Computed values

crystal, symmetry, case, theory, result, observed
1T-PdTe2, -, -, LDA+SOC, DOS near EF (about ±0.2 eV) 0.515 states/eV per atom; Fermi-surface average of vF 5.855 10⁵ m/s, -
MgZrRuRh, F-43m, -, r2SCAN-L, DOS near EF (about ±0.2 eV) 0.605 states/eV per atom; Fermi-surface average of vF 5.102 10⁵ m/s, -
L12 Ni3Al, -, "+1.6% biaxial strain in the (001) plane, other dimensions held", WC, DOS near EF (about ±0.2 eV) 1.073 states/eV per atom; Fermi-surface average of vF 2.159 10⁵ m/s; spin polarization around the Fermi energy -22.69 %; maximum local spin moment 0.174 μ_B, "unstrained Ni3Al (cubic Cu3Au type (L1_2), Pm-3m): ordered moment = 0.075 μB (for Ni, magnetisation)"
Ru3Sb2, P-3m1, -, HSE06, DOS near EF (about ±0.2 eV) 0.397 states/eV per atom; isotropic shear modulus μ (Hill approximation) 72.79 GPa; Hill-averaged Young's modulus 194.1 GPa; elastic tensor component C11 309.3 GPa; elastic tensor component C12 152.3 GPa; elastic tensor component C13 145.6 GPa, -
Mo3Rh2Pt, P-6m2, -, HSE06, DOS near EF (about ±0.2 eV) 0.675 states/eV per atom, -
RuNiGe, P4/nmm, -, r2SCAN+rVV10, DOS near EF (about ±0.2 eV) 0.528 states/eV per atom; spin polarization around the Fermi energy -44.97 %; maximum local spin moment 1.163 μ_B, -
SrCa2LaNi, P4/mmm, "-2.25% biaxial strain in the (100) plane, other dimensions held", vdW-DF-cx, DOS near EF (about ±0.2 eV) 0.767 states/eV per atom; total energy per atom referenced to zero strain 8.733 meV/atom; mean biaxial stress (tension positive) -1.874 GPa, -
Mg2Sc2Si2O, I4/mmm, -, LDA, DOS near EF (about ±0.2 eV) 0.199 states/eV per atom, -
Sr2Ag, Pnnm, -, PBEsol, DOS near EF (about ±0.2 eV) 0.683 states/eV per atom; isotropic shear modulus μ (Hill approximation) 7.38 GPa; Hill-averaged Young's modulus 19.61 GPa; VRH Poisson's ratio 0.328; longitudinal wave speed cL in a polycrystal 2.764 km s⁻¹; transverse elastic wave velocity in the polycrystal 1.399 km s⁻¹, -
HfIrCoAl, F-43m, -, PBEsol, DOS near EF (about ±0.2 eV) 0.382 states/eV per atom; Fermi-surface average of vF 3.837 10⁵ m/s; spin polarization around the Fermi energy 48.37 %; isotropic shear modulus μ (Hill approximation) 82.49 GPa; Hill-averaged Young's modulus 218.4 GPa; elastic tensor component C11 282.5 GPa, -
ordered Zr0.5Hf0.5Zn2, F-43m, on the lattice of ZrTiZn4, WC, DOS near EF (about ±0.2 eV) 1.181 states/eV per atom, -
Ti3NbAl2, P-3m1, -, PBEsol, DOS near EF (about ±0.2 eV) 0.988 states/eV per atom, -
MnCo2In, Fm-3m, -, PBEsol, DOS near EF (about ±0.2 eV) 0.813 states/eV per atom; Fermi-surface average of vF 1.954 10⁵ m/s; spin polarization around the Fermi energy 34.68 %; isotropic shear modulus μ (Hill approximation) 70.86 GPa; Hill-averaged Young's modulus 188.1 GPa; elastic tensor component C11 228.9 GPa, -
Pt2In2B, Immm, -, PBEsol, DOS near EF (about ±0.2 eV) 0.334 states/eV per atom, -
ordered Hf0.5Zr0.5B, Amm2, -, HSE06, DOS near EF (about ±0.2 eV) 0.392 states/eV per atom; Fermi-surface average of vF 5.495 10⁵ m/s, -
LaHfNi2, Amm2, -, optB86b-vdW, DOS near EF (about ±0.2 eV) 0.804 states/eV per atom; Fermi-surface average of vF 3.364 10⁵ m/s, -